Benchmark for GdAgGe (P-62m)

Lattice constant a: calculated: DFT (r2SCAN) 7.19 Å; DFT-PBE 7.231 Å; PBE0 7.208 Å; vdW-DF2 7.542 Å; optB86b-vdW 7.164 Å; RPBE 7.32 Å; DFT (LDA) 7.003 Å; r²SCANh 7.185 Å; DFT-PBEsol 7.086 Å; rev-vdW-DF2 7.182 Å; HSEsol 7.106 Å; PBE+D3 7.109 Å; rVV10 7.281 Å; hybrid DFT (HSE06) 7.201 Å | lab: 7.154 Å (single crystal, single-crystal X-ray diffraction); 7.17 Å (hexagonal ZrNiAl-type, single crystal, 300 K, powder XRD)
Volume: calculated: B3LYP 22.25 Å³/atom; PET-OMat-S (machine-learned potential) 21.57 Å³/atom; DFT-PBE 21.46 Å³/atom; DFT (LDA) 19.67 Å³/atom; DFT-PBEsol 20.34 Å³/atom; BLYP 22.86 Å³/atom; AM05 20.37 Å³/atom; rev-vdW-DF2 20.98 Å³/atom; r²SCAN+D4 20.87 Å³/atom; PBE0 21.26 Å³/atom; hybrid DFT (HSE06) 21.28 Å³/atom; r²SCAN0 21.13 Å³/atom; DFT (r2SCAN) 21.1 Å³/atom; optB88-vdW 21.33 Å³/atom | lab: 20.92 Å³/atom (diffraction)
Lattice constant c: calculated: HSE06+D3 4.196 Å; DFT (LDA) 4.167 Å; rev-vdW-DF2 4.227 Å; optB88-vdW 4.242 Å; r²SCAN+rVV10 4.224 Å; vdW-DF3-opt2 4.223 Å; r²SCAN0 4.244 Å; vdW-DF-cx 4.209 Å; DFT-PBE 4.266 Å; PBE0 4.254 Å; DFT-PBEsol 4.21 Å; hybrid DFT (HSE06) 4.264 Å; HSEsol 4.226 Å; DFT (r2SCAN) 4.24 Å | lab: 4.237 Å (single crystal, single-crystal X-ray diffraction)